GaAl2P3 [Cc, No. 9] / r²SCAN / energy of formation -0.67 eV/atom
TlAl2As3 [Cmc21, No. 36] / r2SCAN+rVV10 / energy of formation -0.37 eV/atom
iron monoaluminide (FeAl) [P4/mmm, No. 123] / r²SCAN / energy of formation -0.25 eV/atom; vs experiment: FeAl (Pm-3m): formation enthalpy -50 kJ/mol (thermochemical measurement)
Co2Fe4TeSe5 [P-6m2, No. 187] / r²SCAN / energy of formation -0.20 eV/atom
Ba2Si3O6(TeO3)2 [P213, No. 198] / r²SCAN / energy of formation -2.43 eV/atom
MgAlAsSe [R3m, No. 160] / r2SCAN+rVV10 / energy of formation -0.97 eV/atom
BaSr2Pt3H12 [C2/c, No. 15] / r2SCAN+rVV10 / energy of formation -0.63 eV/atom
SrMgI4 [Pnma, No. 62] / r2SCAN+rVV10 / energy of formation -1.51 eV/atom
KBa3Hf2Nb2O12 [R-3m, No. 166] / r2SCAN+rVV10 / energy of formation -3.37 eV/atom
Nb3Re [Pm-3n, No. 223] / r²SCAN / energy of formation -0.16 eV/atom
Y2TcRuBeB3 [Pc, No. 7] / r²SCAN / energy of formation -0.54 eV/atom
CuGaGe2N4 [I-4, No. 82] / r2SCAN+rVV10 / energy of formation -0.26 eV/atom
InV7O18 [P1, No. 1] / r2SCAN+U / energy of formation -2.29 eV/atom
Fe2Al2SiTe2 [P21/m, No. 11] / r²SCAN / energy of formation -0.30 eV/atom
Cs2SnSb2 [Ibam, No. 72] / r2SCAN+rVV10 / energy of formation -0.52 eV/atom
paramontroseite vanadium dioxide / r2SCAN+U / energy of formation -2.38 eV/atom; vs experiment: VO2 (P21/c): formation enthalpy -172 kcal/mol (298 K)